Computed values

monoclinic InScO₃ (No. 8) by DFT-LDA → electron effective mass 0.39 m_0
K2TaSbO6 (Fm-3m) by HSE06 hybrid DFT → theoretical band gap 4.27 eV
rhombohedral RbAsF₆ (No. 148) by PET-MAD-S 1.6 (machine-learned potential) → V/N 15.0 Å³/atom
MgGePb2N4 (Fmm2) by DFT (PBEsol) → V/N 15.5 Å³/atom
tetragonal Ca₂MgPbGe₂ (No. 115) by MACE-MPA-0 (machine-learned potential) → lowest zone-center optical phonon frequency (negative if imaginary) 39.75 cm-1
Bi2O2Se (I4/mmm), -3% uniaxial strain along [001] by PBE+D3(BJ) → lowest zone-center optical phonon frequency (negative if imaginary) 45.84 cm-1
Pt2Ge (P63/mmc) by LAK → density of states within about 0.2 eV of the Fermi energy 0.461 states/eV per atom
C14 HfFe₂ (No. 194) by DFT (PBE) → V/N 14.1 Å³/atom
CdHgS2 (Cm) by Stillinger-Weber (force field) → V/N 25.0 Å³/atom
33R-SiC (R3m), +1.6% uniaxial strain along [0001] by DFT (PBEsol) → V/N 10.5 Å³/atom [observed: unstrained SiC (P3m1): volume 10.34 Å³/atom (diffraction)]
monoclinic WReS₄ (No. 11) by rev-vdW-DF2 → ΔHf -0.69 eV per atom
rhombohedral Ga₄TeSe₂S (No. 160) by r2SCAN meta-GGA (remark: doubtful: it includes the strain energy of another functional's geometry) → ΔHf -0.60 eV per atom
monoclinic Lu₂C₂O₇ (No. 12) by SevenNet-l3i5 (machine-learned potential) → lowest zone-center optical phonon frequency (negative if imaginary) -178.2 cm-1
rhombohedral ordered Sn₁.₅Ge₁.₅N₄ (No. 146) by PBE0@PBE → theoretical band gap 2.49 eV
orthorhombic HfCoIrSi₂ (No. 67) by SCAN (remark: doubtful: it includes the strain energy of another functional's geometry) → ΔHf -0.85 eV per atom
BaLaGaO4 (I4mm), +3% uniaxial strain along [001], other dimensions held by DFT (PBE) → elastic strain energy 0.484 meV per atom
AgZn2GaS4 (Pmn21) by DFT (PBEsol) → electron effective mass 0.15 m_0
monoclinic Zr₃CN₂ (No. 12), 50% unlike-species pairs, C2/m ordering by DFT-LDA (remark: doubtful: it includes the strain energy of another functional's geometry) → total energy with respect to the C2/m configuration with 44% unlike-atom pairs -0.357 meV per atom
NiNbS4 (P-6m2), -1.2% biaxial strain in the (0001) plane by r2SCAN+rVV10 → density of states within about 0.2 eV of the Fermi energy 0.510 states/eV per atom, elastic strain energy 3.963 meV per atom, mean in-plane stress (negative in compression) -2.727 GPa
orthorhombic CuTaS₃ (No. 62), +2% equibiaxial strain in (001), other strain components zero by optB88-vdW → electron effective mass 1.11 m_0
Cs2CuAlCl6 (P-3m1) by PET-OMAD-S (machine-learned potential) → stiffness matrix element C11 26.38 GPa, stiffness matrix element C12 11.31 GPa, stiffness matrix element C13 5.11 GPa, stiffness matrix element C33 46.44 GPa, stiffness matrix element C44 -3.33 GPa
rhombohedral ZnSiN₂ (No. 160), [112̄0] axis strained uniaxially by -1.5% by PET-OMAD-S (machine-learned potential) → lowest zone-center optical phonon frequency (negative if imaginary) 146.0 cm-1
orthorhombic ordered PtGe₀.₅Si₀.₅ (No. 31), biaxially strained by -0.75% in the (010) plane by AM05 (remark: doubtful: the k-mesh, or the interpolation on it, may be too coarse) → density of states within about 0.2 eV of the Fermi energy 0.242 states/eV per atom
GdFeO3-type BaZrS₃, biaxially strained by -3% in the (010) plane by CHGNet 0.3.0+D3(BJ) (machine-learned potential) → elastic strain energy 12.71 meV per atom, mean in-plane stress (negative in compression) -2.763 GPa